DFT results

formula  space group  system  functional  result  measured
niobium ditelluride (NbTe2)  -  two-dimensional crystal  MS2  lowest zone-centre optic mode frequency (negative when imaginary) 105.7 cm⁻¹  -
Sn3PbBa2O9  P4/mmm, #123  +3% axial strain in the [100] direction  PBE  volume 14.6 Å3/atom  -
hcp Sn  P63/mmc  -  PET-OMat-S (machine-learned potential)  lowest zone-centre optic mode frequency (negative when imaginary) 15.78 cm⁻¹  -
FeCo3PtNi3  Pmm2  +1.2% uniaxial strain along [010]  PBEsol  volume 11.3 Å3/atom  -
WSSe  -  two-dimensional crystal  r2SCAN  IP 5.55 eV  -
Hf3S4Se2  Cm  -1% biaxial strain in the (010) plane  PBE+D3(BJ)  effective mass of electrons 0.49 m_0  -
GeSi3  R3m, #160  P = 3 GPa  Tersoff (force field)  volume 20.0 Å3/atom  -
AlGaO3  Cm, #8  -  HSEsol  calculated E_gap 4.94 eV  AlGaO3 (alloy, R-3c): band gap 6.45 eV (film, XPS energy-loss onset)
Ag3In3Bi2  Pmm2  at 4 GPa  PBE  average DOS within approximately ±0.2 eV of the Fermi level 0.413 states/eV per atom  -
PbTaCSn  P3m1, #156  -  PET-OMat-S (machine-learned potential)  E_f 0.71 eV per atom  -
ZrCaO2I2  P4mm, #99  P = 0.5 GPa  r2SCAN  calculated E_gap 1.45 eV  -
TaTiHf2Si4  Pmm2, #25  -  PBE  volume 16.5 Å3/atom  -